DFT results

Task: estimate the HSE06@PBE result for CMg2Na2S (space group P4mm, #99) ((001) biaxial strain, ε = +1.5%).
Answer: theoretical minimum direct band gap 1.567 eV

Task: estimate the PBE0@PBE result for BeCd2SSe2 (space group Imm2, #44).
Answer: theoretical energy band gap 2.59 eV

Q: What does HSE06 hybrid DFT give for cubic strontium titanate (space group Pm-3m, #221) (under uniaxial strain of -2% in the [001] direction)?
A: The theoretical minimum direct band gap is 3.619 eV.
In experiments on unstrained SrTiO3 (cubic perovskite, Pm-3m), the smallest direct gap is 3.75 eV.

Q: What does rVV10 give for SnGeSe2 (space group Pmc21) (-1.5% uniaxial strain along [100])?
A: The length of lattice vector a is 4.020 Å, the lattice parameter b is 4.638 Å, the lattice parameter c is 11.53 Å, the volumetric mass density is 5.397 g/cc, the average nearest-neighbor distance is 2.659 Å and the distance from selenium to the closest atom in its first coordination shell is 2.592 Å.

Task: estimate the DFT (PBE) result for tetragonal zinc phosphide.
Answer: CBM effective mass 0.15 m₀

Q: What does DFT (PBEsol) give for tungsten trisulfide (space group Pm-3m, #221)?
A: The K0 is 104 GPa.

Task: estimate the DFT (PBE) result for GaMn (space group P4/mmm, #123) (using the NiMn cell parameters).
Answer: net magnetization 0.00 μB/atom

Task: estimate the PET-MAD-S 1.6 (machine-learned potential) result for lithium oxide (space group Fm-3m, #225) ((111) biaxial strain, ε = +1%).
Answer: V/N 8.1 Å³ per atom
In experiments on unstrained Li2O (Fm-3m), the volume is 8.22 Å³/atom (diffraction).